DFT results

Al2Si2SbP (Pm, monoclinic), 1:1 superlattice
functional: hybrid DFT (HSE06)
E_form: -0.21 eV per atom

HfTaMn2 (P4/mmm, tetragonal)
functional: OFR2
remark: doubtful: it includes the strain energy of another functional's geometry
E_form: -0.23 eV per atom

Ta2V (P4/mmm, tetragonal)
functional: DFT (r2SCAN)
E_form: 0.03 eV per atom

AgGaSe2 (P-4m2, tetragonal)
functional: optPBE-vdW
E_form: -0.41 eV per atom
experiment: AgGaSe2 (I-42d): formation enthalpy -239.4 kJ/mol (298 K, EMF)

Hf2ZrTiC2Si2 (P1), 2 + 2 superlattice
functional: SevenNet-l3i5 (machine-learned potential)
E_form: -0.81 eV per atom

NaLiLaBiSe4 (Pm, monoclinic), 2:2 superlattice
functional: DFT (r2SCAN)
E_form: -1.42 eV per atom

B2 HfRu
functional: RPA@r2SCAN
remark: doubtful: it includes the strain energy of another functional's geometry
E_form: -0.83 eV per atom
experiment: formation enthalpy -183.6 kJ/mol (calorimetry)

PdAuSn8 (C222, orthorhombic), 1:1 superlattice
functional: hybrid DFT (HSE06)
remark: doubtful: it includes the strain energy of another functional's geometry
E_form: -0.13 eV per atom

Co6NiPt (P4/mmm), 2 + 2 superlattice
functional: MACE-MPA-0 (machine-learned potential)
E_form: 0.01 eV per atom

FeCo2Ni2Pt (Amm2, orthorhombic), 1:1 superlattice
functional: GAM
remark: doubtful: it includes the strain energy of another functional's geometry
E_form: -0.05 eV per atom

TaAg (Cmme, orthorhombic)
functional: DFT (LDA)
remark: doubtful: it includes the strain energy of another functional's geometry
E_form: 0.13 eV per atom

Mg4RhNiAuAg (R-3m, rhombohedral), 2:2 superlattice
functional: DFT (PBEsol)
E_form: -0.33 eV per atom

Z-phase NbCrN
functional: PET-OMat-S (machine-learned potential)
E_form: -0.69 eV per atom

CoPt2 (I4/mmm, tetragonal)
functional: RPA@PBEsol
remark: doubtful: it includes the strain energy of another functional's geometry
E_form: -0.18 eV per atom

Heusler MnCo2Sn
functional: SOGGA
E_form: -0.16 eV per atom
experiment: formation enthalpy -62.41 kJ/mol (powder, 298 K, high-temperature direct synthesis calorimetry)

ZnSnTe2 (R-3m), 1 + 1 superlattice
functional: DFT (LDA)
E_form: -0.20 eV per atom